DFT results

Within r2SCAN meta-GGA, Rb2TaSBr5 (I4mm) (on the lattice of Cs2TaSBr5) is found to have a computed smallest direct gap of 2.139 eV.

rock-salt MgSe (No. 225) was studied in HSE06 hybrid DFT, where its computed smallest direct gap equals 3.560 eV. Measurements on MgSe (zinc blende, F-43m) find a band gap of 4.05 eV (300 K).

Within r2SCAN meta-GGA, rhombohedral In3Ga2As5 (No. 160) (remark: doubtful: the gap is so narrow that the bands may be crossed or inverted) is found to have a computed smallest direct gap of 0.070 eV.

Sr2LaAgF8 (I4/mmm) (on the lattice of Ca2LaAgF8) was studied in RS-DDH, where its computed smallest direct gap equals 7.891 eV.

Within HSE06 hybrid DFT, tetragonal MgHg4STe4 (No. 119) is found to have a computed smallest direct gap of 0.500 eV and a hole effective mass (harmonic mean over directions) of 0.122 m0.

tetragonal Ga2Te5 (No. 87) was studied in DD-r2SCANH+SOC, where its computed smallest direct gap equals 1.631 eV. When Ga2Te5 (I4/m) is measured, the smallest direct gap is 1.36 eV (film, optical absorption corrected for scattering).

Within MGGAC, triclinic Ga2Sb2TeS3Se2 (No. 1) (at the lattice parameters of Ga2Al2TeS3Se2) is found to have a computed smallest direct gap of 0.888 eV.

rhombohedral AlBN2 (No. 160) (at p = 1.5 GPa) was studied in HSE06 hybrid DFT, where its computed smallest direct gap equals 5.467 eV.

Within DD-r2SCANH, tetragonal InB4P4Sb (No. 82) (at the lattice parameters of GaB4P4Sb) is found to have a computed smallest direct gap of 2.163 eV.

Within HSE06 hybrid DFT, tetragonal GaAl2P2As (No. 119) is found to have a computed smallest direct gap of 2.502 eV.

ScSn3C3N (Pm) (on the lattice of GaSn3C3N) was studied in DFT-LDA, where its computed smallest direct gap equals 1.744 eV.

rock-salt PbSe (No. 225) was studied in DFT-LDA (remark: doubtful: the gap is so narrow that the bands may be crossed or inverted), where its computed smallest direct gap equals 0.020 eV. When it is measured, the smallest direct gap is 0.29 eV (rocksalt, 300 K, direct).

tetragonal Cu4TiTe4 (No. 121) (at p = 2 GPa) was studied in HSE06 hybrid DFT, where its computed smallest direct gap equals 1.847 eV.

monoclinic AlBiO3 (No. 12) was studied in GW (G0W0 from r2SCAN), where its computed smallest direct gap equals 4.575 eV.

monoclinic BeHgS2 (No. 8) (biaxially strained by +1.5% in the (001) plane) was studied in HLE17, where its computed smallest direct gap equals 1.846 eV.

Within DFT (PBEsol), orthorhombic AgScSnS4 (No. 74) (remark: doubtful: the gap is so narrow that the bands may be crossed or inverted) is found to have a computed smallest direct gap of 0.026 eV.

Ga7P3As3Sb (R3m) (+2.4% uniaxial strain along [0001]) was studied in HSE06 hybrid DFT, where its computed smallest direct gap equals 0.365 eV.

Within DD-RSH-CAM, orthorhombic InGa2AlAs4 (No. 25) is found to have a computed smallest direct gap of 1.363 eV.

Within DD-RSH-CAM, B2 BaTe is found to have a computed smallest direct gap of 1.765 eV.

Within evGW0@r2SCAN, tetragonal CuGa3As2Te2 (No. 115) (biaxially strained by -0.5% in the (110) plane) is found to have a computed smallest direct gap of 0.755 eV.

Within HISS, monoclinic Al2S2ClBr (No. 8) (biaxially strained by +2.4% in the (010) plane) is found to have a computed smallest direct gap of 5.031 eV.

hexagonal Ac2O3 (No. 164) (at p = 8 GPa) was studied in HSE06 hybrid DFT, where its computed smallest direct gap equals 5.340 eV.

Within GW (G0W0 from r2SCAN), orthorhombic CaInI3 (No. 63) is found to have a computed smallest direct gap of 4.706 eV.

trigonal BaSr2Bi2 (No. 164) was studied in HSE06 hybrid DFT, where its computed smallest direct gap equals 0.976 eV.